Calculated properties

- frankdicksonite (barium fluoride), pressure: 8 GPa: PBEsol Poisson's ratio (Hill) 0.380, isotropic aggregate V_P 4.888 km/s, transverse elastic wave velocity in the polycrystal 2.152 km/s, elastic Debye temperature θ_D 279.4 K; vs expt.: BaF2 (cubic, Fm-3m) at ambient pressure: Debye temperature 283 K; BaF2 (fluorite, Fm-3m) at ambient pressure: Poisson's ratio 0.31, longitudinal speed of sound 4.342 km/s (298 K, Hill average, pulse superposition), transverse speed of sound 2.284 km/s (298 K, Hill average, pulse superposition)
- potassium fluoride (Fm-3m): PBE Poisson's ratio (Hill) 0.262, isotropic aggregate V_P 4.639 km/s, transverse elastic wave velocity in the polycrystal 2.634 km/s, elastic Debye temperature θ_D 322.6 K; vs expt.: Poisson's ratio 0.274 (298 K), longitudinal speed of sound 4.63 km/s (rock salt, 300 K, Hill average of single-crystal constants, ultrasonic pulse), transverse speed of sound 2.571 km/s (rock salt, 295 K, Hill average of single-crystal constants, ultrasonic pulse), Debye temperature 332.8 K (NaCl structure, from elastic constants, near 0 K)
- alpha-lithia, pressure: 10 GPa: PBEsol Poisson's ratio (Hill) 0.209, isotropic aggregate V_P 10.26 km/s, transverse elastic wave velocity in the polycrystal 6.221 km/s, elastic Debye temperature θ_D 1056 K
- cesium hexachlorogermanate (Fm-3m): PBEsol Poisson's ratio (Hill) 0.272, isotropic aggregate V_P 2.401 km/s, transverse elastic wave velocity in the polycrystal 1.343 km/s, elastic Debye temperature θ_D 143.9 K
- AuCu3-type ScIn3: PBEsol Poisson's ratio (Hill) 0.320, isotropic aggregate V_P 3.728 km/s, transverse elastic wave velocity in the polycrystal 1.920 km/s, elastic Debye temperature θ_D 228.3 K
- rock-salt strontium selenide (Fm-3m), under uniaxial strain of -1.6% in the [110] direction: PBEsol Poisson's ratio (Hill) 0.239, isotropic aggregate V_P 4.296 km/s, transverse elastic wave velocity in the polycrystal 2.515 km/s, elastic Debye temperature θ_D 268.7 K
- vacancy-ordered double perovskite cesium chloroplatinate: PBEsol Poisson's ratio (Hill) 0.259, isotropic aggregate V_P 2.214 km/s, transverse elastic wave velocity in the polycrystal 1.264 km/s, elastic Debye temperature θ_D 135.4 K
- pyrite platinum diphosphide: PBEsol Poisson's ratio (Hill) 0.238, isotropic aggregate V_P 6.269 km/s, transverse elastic wave velocity in the polycrystal 3.677 km/s, elastic Debye temperature θ_D 488.0 K
- GaInSb2 (C222): PBEsol Poisson's ratio (Hill) 0.369, isotropic aggregate V_P 3.334 km/s, transverse elastic wave velocity in the polycrystal 1.521 km/s, elastic Debye temperature θ_D 175.0 K
- B1 potassium chloride: LDA Poisson's ratio (Hill) 0.292, isotropic aggregate V_P 4.268 km/s, transverse elastic wave velocity in the polycrystal 2.315 km/s, elastic Debye temperature θ_D 253.3 K; vs expt.: Poisson's ratio 0.278 (rock salt, 295 K, Hill average from single-crystal elastic constants, ultrasonic pulse), longitudinal speed of sound 3.933 km/s (rock salt, 295 K, Hill average from single-crystal elastic constants, ultrasonic pulse), transverse speed of sound 2.19 km/s (300 K, isotropic average from single-crystal constants), Debye temperature 230 K (low-temperature value)
- TaNbCN (Pmm2): PBEsol Poisson's ratio (Hill) 0.247, isotropic aggregate V_P 7.163 km/s, transverse elastic wave velocity in the polycrystal 4.154 km/s, elastic Debye temperature θ_D 618.1 K
- TiTaAl2 (Pmmm): PBEsol Poisson's ratio (Hill) 0.286, isotropic aggregate V_P 5.702 km/s, transverse elastic wave velocity in the polycrystal 3.120 km/s, elastic Debye temperature θ_D 410.8 K
- B2 AuZn (Pm-3m): PBEsol Poisson's ratio (Hill) 0.418
- sulvanite-type Cu3NbTe4: PBEsol Poisson's ratio (Hill) 0.230, isotropic aggregate V_P 3.231 km/s, transverse elastic wave velocity in the polycrystal 1.912 km/s, elastic Debye temperature θ_D 215.2 K
- zinc-blende indium(III) phosphide: PBEsol Poisson's ratio (Hill) 0.292, empirically estimated Vickers hardness 4.838 GPa, isotropic aggregate V_P 4.790 km/s, transverse elastic wave velocity in the polycrystal 2.595 km/s, elastic Debye temperature θ_D 293.1 K; vs expt.: Poisson's ratio 0.36, microindentation hardness 4.1 GPa, longitudinal speed of sound 5.13 km/s, transverse speed of sound 3.103 km/s (zincblende, 300 K, one of two shear modes), Debye temperature 420 K (zincblende, 273 K, calorimetric)
- B1 lanthanum arsenide: PET-OMAD-S (machine-learned potential) Poisson's ratio (Hill) 0.398, isotropic aggregate V_P 4.065 km/s, transverse elastic wave velocity in the polycrystal 1.675 km/s, elastic Debye temperature θ_D 183.9 K
- cubic perovskite CsCaF3 (Pm-3m): PBEsol Poisson's ratio (Hill) 0.269, isotropic aggregate V_P 4.676 km/s, transverse elastic wave velocity in the polycrystal 2.631 km/s, elastic Debye temperature θ_D 331.8 K
- rock-salt magnesium selenide (Fm-3m): PBEsol Poisson's ratio (Hill) 0.221, isotropic aggregate V_P 5.424 km/s, transverse elastic wave velocity in the polycrystal 3.246 km/s, elastic Debye temperature θ_D 392.8 K
- cristobalite-type BPO4 (I-4), +2% biaxial strain in the (100) plane: PBEsol Poisson's ratio (Hill) 0.076, isotropic aggregate V_P 7.000 km/s, transverse elastic wave velocity in the polycrystal 4.741 km/s, elastic Debye temperature θ_D 690.6 K
- antifluorite lithium telluride: PET-OMAD-S (machine-learned potential) Poisson's ratio (Hill) 0.265, isotropic aggregate V_P 3.700 km/s, transverse elastic wave velocity in the polycrystal 2.093 km/s, elastic Debye temperature θ_D 246.1 K
- rock-salt lead(II) telluride (Fm-3m): LDA Poisson's ratio (Hill) 0.248, isotropic aggregate V_P 3.215 km/s, transverse elastic wave velocity in the polycrystal 1.861 km/s, elastic Debye temperature θ_D 192.9 K; vs expt.: Poisson's ratio 0.26, longitudinal speed of sound 2900 m/s (NaCl type), transverse speed of sound 1600 m/s (NaCl type), Debye temperature 125 K (cubic, single crystal)
- germanium-I: PBEsol Poisson's ratio (Hill) 0.213, empirically estimated Vickers hardness 7.259 GPa, isotropic aggregate V_P 4.995 km/s, transverse elastic wave velocity in the polycrystal 3.015 km/s, elastic Debye temperature θ_D 349.9 K; vs expt.: Poisson's ratio 0.28, Vickers hardness 780 kgf/mm² (diamond), longitudinal speed of sound 5400 m/s, transverse speed of sound 3.1 km/s (293 K), Debye temperature 373 K (compiled low-temperature limit)
- rock-salt CsCl (Fm-3m): PBE Poisson's ratio (Hill) 0.276, isotropic aggregate V_P 2.585 km/s, transverse elastic wave velocity in the polycrystal 1.438 km/s, elastic Debye temperature θ_D 133.6 K; vs expt.: CsCl (CsCl structure, Pm-3m): longitudinal speed of sound 2.839 km/s (polycrystal, derived from elastic constants and density, VRH average); CsCl (CsCl type, Pm-3m): transverse speed of sound 1.586 km/s (298 K, Hill average from single-crystal constants, ultrasonic pulse), Debye temperature 174 K (calorimetric); CsCl (Pm-3m): Poisson's ratio 0.266 (298 K, adiabatic, Hill average of single-crystal elastic constants, ultrasonic)
- rock-salt cesium fluoride (Fm-3m): LDA Poisson's ratio (Hill) 0.340, isotropic aggregate V_P 3.149 km/s, transverse elastic wave velocity in the polycrystal 1.550 km/s, elastic Debye temperature θ_D 178.2 K; vs expt.: Poisson's ratio 0.323 (NaCl structure, polycrystal, 298 K, Voigt-Reuss-Hill average of single-crystal constants, from single-crystal elastic constants), Debye temperature 245 K (from measurements near half the Debye temperature)